PBEsol run on tetragonal dilithium oxide (P4₂/mnm, No. 136), under uniaxial strain of +0.75% in the [100] direction (remark: without LO-TO splitting) finished: highest zone-center phonon frequency = 695 cm-1; vs measured: unstrained Li2O (antifluorite, Fm-3m): highest zone-centre phonon = 520 cm⁻¹ (powder, Raman spectroscopy)
PBEsol run on hexagonal CaAgSb (P6₃mc, No. 186) (remark: without LO-TO splitting) finished: highest zone-center phonon frequency = 218 cm-1
PET-OMat-S (machine-learned potential) run on orthorhombic YNi₄Si (Cmmm, No. 65) (remark: without LO-TO splitting) finished: highest zone-center phonon frequency = 381 cm-1
PBEsol run on orthorhombic Mo₂Sn₃Sb (Fmm2, No. 42) (remark: without LO-TO splitting) finished: highest zone-center phonon frequency = 224 cm-1
r2SCAN+D3(BJ) run on RbBaSrO6Br (R3m) (remark: without LO-TO splitting) finished: highest zone-center phonon frequency = 636 cm-1
Stillinger-Weber (force field) run on trigonal CdZn₃Se₃Te (P3m1, No. 156), under uniaxial strain of -0.75% in the [11-20] direction (remark: without LO-TO splitting) finished: highest zone-center phonon frequency = 324 cm-1
HSE06 run on tetragonal Nb₄Mn (I4/m, No. 87) (remark: without LO-TO splitting) finished: highest zone-center phonon frequency = 251 cm-1
PBEsol run on BSi2As (I-42d), -0.75% biaxial strain in the (001) plane (remark: without LO-TO splitting) finished: highest zone-center phonon frequency = 755 cm-1
LDA run on CaNi3Al2 (P6/mmm), at 2 GPa (remark: without LO-TO splitting) finished: highest zone-center phonon frequency = 417 cm-1
HSE06 run on trigonal Ta₆CN₂ (P-31m, No. 162) (remark: without LO-TO splitting) finished: highest zone-center phonon frequency = 715 cm-1
optB88-vdW run on rhombohedral PbB₂GeO₆ (R-3, No. 148) (remark: without LO-TO splitting) finished: highest zone-center phonon frequency = 1187 cm-1
PET-MAD-S 1.6 (machine-learned potential) run on monoclinic In₅PAs₂Sb₂ (C2/m, No. 12), +2.25% shear deformation between [001] and [010] (remark: without LO-TO splitting) finished: highest zone-center phonon frequency = 220 cm-1
EAM (force field) run on tetragonal AlZr₂Au₃ (P4/mmm, No. 123) (remark: without LO-TO splitting) finished: highest zone-center phonon frequency = 194 cm-1
MEAM (force field) run on tetragonal Fe₃CoMn₂ (P4/mmm, No. 123), 2.5 GPa (remark: without LO-TO splitting) finished: highest zone-center phonon frequency = 272 cm-1
SevenNet-l3i5+D3(BJ) (machine-learned potential) run on trigonal beryllium monosulfide (P-3m1, No. 164), in the unit cell of BeSe (remark: without LO-TO splitting) finished: highest zone-center phonon frequency = 573 cm-1
r²SCAN run on tetragonal Pb₃SnSeTe₃ (P4/mmm, No. 123) (remark: without LO-TO splitting) finished: highest zone-center phonon frequency = 118 cm-1
HSE06 run on cubic HgCd₃Se₄ (P-43m, No. 215) (remark: without LO-TO splitting) finished: highest zone-center phonon frequency = 178 cm-1
PET-MAD-S 1.6 (machine-learned potential) run on tetragonal Hf₅Pt₃ (P-4m2, No. 115) (remark: without LO-TO splitting) finished: highest zone-center phonon frequency = 224 cm-1
r²SCAN run on HfZr3Pd8 (Immm) (remark: without LO-TO splitting) finished: highest zone-center phonon frequency = 194 cm-1
MACE-MPA-0 (machine-learned potential) run on orthorhombic Co₂MnNiB₂ (Fmm2, No. 42), +1.5% shear deformation between [001] and [100] (remark: without LO-TO splitting) finished: highest zone-center phonon frequency = 498 cm-1
r²SCAN run on tetragonal BaNiSn₃ (I4mm, No. 107) (remark: without LO-TO splitting) finished: highest zone-center phonon frequency = 192 cm-1
PET-MAD-S 1.6 (machine-learned potential) run on tetragonal Ti₃WZn₂ (P4/mmm, No. 123) (remark: without LO-TO splitting) finished: highest zone-center phonon frequency = 264 cm-1
PBEsol run on tetragonal CdZn₃O₄ (P-4m2, No. 115), under uniaxial strain of +1% in the [001] direction (remark: without LO-TO splitting) finished: highest zone-center phonon frequency = 524 cm-1
HSE06 run on Ba2Pd (I4/mmm), on the lattice of Sr2Pd (remark: without LO-TO splitting) finished: highest zone-center phonon frequency = 116 cm-1
HSE06+D3 run on trigonal In₂Ga₂S₃Se (P3m1, No. 156), 3 GPa (remark: without LO-TO splitting) finished: highest zone-center phonon frequency = 351 cm-1
HSE06 run on monoclinic Mg₂ZnN₂ (C2/m, No. 12) (remark: without LO-TO splitting) finished: highest zone-center phonon frequency = 684 cm-1
WC run on 2H-SiGe, 1 GPa (remark: without LO-TO splitting) finished: highest zone-center phonon frequency = 412 cm-1; vs measured: Si0.5Ge0.5 (diamond-type random alloy, Fd-3m): highest zone-centre phonon = 490 cm⁻¹ (film, 300 K, Raman scattering)
PBEsol run on rhombohedral Pt₃Te₂ (R32, No. 155) (remark: without LO-TO splitting) finished: highest zone-center phonon frequency = 187 cm-1
HSE06 run on IrRhZnAl (F-43m) (remark: without LO-TO splitting) finished: highest zone-center phonon frequency = 311 cm-1
HSE06 run on KCN (Pnma) (remark: without LO-TO splitting) finished: highest zone-center phonon frequency = 2178 cm-1
HSE06 run on orthorhombic La₄NiAl₃ (Pmm2, No. 25), in the unit cell of La₄NiGa₃ (remark: without LO-TO splitting) finished: highest zone-center phonon frequency = 345 cm-1
MACE-MPA-0 (machine-learned potential) run on BaSrAsI (R3m), +1.6% biaxial strain in the (11-20) plane, other dimensions held (remark: without LO-TO splitting) finished: highest zone-center phonon frequency = 134 cm-1